Calculated properties

Within r²SCAN+rVV10, stannite Cu2CdSiTe4 [I-42m] is found to have a volumetric mass density of 5.86 g/cm^3, a ΔE vs. competing phases of 8 meV/atom and an energy of cohesion of 3.26 eV/atom. Experimentally, Cu2CdSiTe4 (I-42m) has a density of 5.86 g/cm³ (stannite, 300 K, X-ray). Within r2SCAN, SnBe2SiAs4 [I-4] is found to have a magnetic moment of 0.00 Bohr magnetons per atom. Within r²SCAN with the RPA's correction, a neutral O vacancy (V_O) in wolframite-type NbScO4 [P2/c] is found to have an O vacancy formation energy with RPA correction of 6.23 eV. CuInSiS4 [I-4] was studied in r2SCAN, where its volume equals 21.8 A^3/atom. Within r2SCAN, barium chromium oxide (BaCr2O4) [Pmmn] is found to have a crystal elongation from the Wulff construction of 1.026, a flatness of the minimum-surface-energy crystal shape of 1.06, a percentage area of the main crystallographic form in the equilibrium habit of 33 %, a weighted surface energy of the Wulff shape of 1.15 J/m², an energy of formation for a particle 5 nanometres in size of -2.505 eV/atom and a sphericity of the Wulff shape of 0.92. tetragonal CaTiO3 [I4/mcm] was studied in DD-r²SCANH, where its Eg^dir − Eg (DD-r2SCANH) equals 0.01 eV. Within r²SCAN+rVV10, barium zinc oxide (Ba2ZnO3) [C2/c] is found to have a formation energy from the elements of -2.52 eV/atom. Within r²SCAN+rVV10, the (116) surface of strontium copper arsenide (SrCu2As2) [I4/mmm] is found to have a work function φ of 3.87 eV. Within r2SCAN, Y3Sb2Te [I4/mmm] is found to have a calculated Eg of 0.00 eV. Within r²SCAN+rVV10, averaged at 300 K, cesium aluminum oxide (CsAlO2) [Fd-3m] is found to have an average effective mass of holes of 1.95 m₀. Within r²SCAN+rVV10, lithium copper antimonide (Li2CuSb) [F-43m] is found to have a crystal elongation from the Wulff construction of 1, a flatness of the minimum-surface-energy crystal shape of 1, a weighted surface energy of the Wulff shape of 0.719 J/m², an energy of formation for a particle 5 nanometres in size of -0.376 eV/atom and a sphericity of the Wulff shape of 0.93. Within r2SCAN, the (301) surface of Fe-Ni compound FeNi8 [I4/mmm] is found to have a work function φ of 4.94 eV. Within HSE06, of the electrons alone, at long wavelengths, bismuth vanadium oxide (BiVO4) [Pbcn] is found to have an optical anisotropy Δn of 0.079 and an index of refraction of 2.240. Experiment gives BiVO4 (Pbcn) a refractive index of 2.41 (pucherite, at 671 nm, least principal value). The (11-23) surface of Fe-Rh-Ga compound Fe4RhGa2 [R-3m] was studied in r2SCAN, where its surface energy per unit area equals 2.05 J/m². Within r2SCAN, cadmium beryllium selenide (Cd4BeSe5) [I-4] is found to have a shear modulus G of 20 GPa and a Young's modulus of 54 GPa. Within r2SCAN, the Sr-Mg-Sn compound SrMgSn [Pnma] is found to have a magnetic moment of 0.00 Bohr magnetons per atom. Within r2SCAN, AgCuZnSnTe4 [I-4] is found to have a lowest energy change on exchanging the positions of two dissimilar atoms of 0.08 eV. Mg2CuBS4 [I-4] was studied in r2SCAN, where its magnetic moment equals 0.00 Bohr magnetons per atom. barium cadmium phosphide (Ba2CdP2) [Cmc21] was studied in r2SCAN, where its volumetric mass density equals 4.84 g/cm^3, its ΔE vs. competing phases equals -54 meV/atom and its energy of cohesion equals 3.47 eV/atom. α-SrSiO3 [C2/c] (atoms: as cut) was studied in G0W0@r²SCAN, where its quasi-particle gap from single-shot GW equals 7.88 eV. Within r2SCAN, aluminate sodalite Al6Sr4O12Se (321) (remark: may be polar) is found to have a surface energy per unit area of 1.33 J/m². Within r²SCAN+rVV10, ordered Hf0.5Zr0.5Os (110) [Fm-3m] is found to have a work function φ of 4.53 eV. The (010) surface of sodium manganese arsenide (Na2MnAs2) [Ibam] was studied in r2SCAN (remark: on (010), next to As, Mn and Na), where its activation barrier Ea for dissociative adsorption of N2(g) calculated with the r2SCAN functional equals 2.90 eV, its r2SCAN activation energy for dissociation of adsorbed N2 equals 3.04 eV, its transition-state energy ETS for dissociative adsorption of N2 (r²SCAN) equals 2.902 eV and its DFT-r2SCAN energy of side-by-side N2 dissociation products equals 1.24 eV. The (012) surface of Ni3PtGe4 [P21/m] was studied in r2SCAN (remark: on (012), O next to Ge, H to Ni and Pt), where its DFT-r2SCAN energy of side-by-side H2O dissociation products equals -0.64 eV. Within r²SCAN+rVV10, La3SiBr3 [Pm-3m] is found to have a volumetric mass density of 5.05 g/cm^3, a ΔE vs. competing phases of 63 meV/atom, an energy of cohesion of 4.79 eV/atom and a D(EF) of 0.40 per eV per atom. dysprosium niobium oxide (DyNbO4) [C2/c] was studied in r2SCAN (remark: 4f levels left out), where its calculated Eg equals 4.13 eV. Experiment gives it a band gap of 4.9 eV (monoclinic fergusonite, powder, 300 K, diffuse reflectance). Within r2SCAN, the (011) surface of lanthanum telluride (La5Te3) [Pnma] is found to have a surface energy per unit area of 0.53 J/m². The (101) surface of Co-Ir compound CoIr4 [I4/m] was studied in r2SCAN, where its work function φ equals 4.93 eV. Within the study of a defect (r²SCAN, against HSE06's band edges), a C atom occupying a N lattice site (C_N) in ordered Ga0.25Al0.75N [Pm] is found to have a formation energy of the defect with the Fermi level at mid-gap, under growth conditions that favour it of 2.70 eV. yttrium platinum arsenide (YPtAs) [P63/mmc] was studied in r²SCAN+rVV10, where its magnetic moment equals 0.00 Bohr magnetons per atom. the Rb-Au-Sn compound Rb2Au12Sn7 [P-6] was studied in r2SCAN, where its magnetic moment equals 0.00 Bohr magnetons per atom. Within r2SCAN, In2Cu2Se3S (001) [C2] is found to have a surface energy per unit area of 0.45 J/m².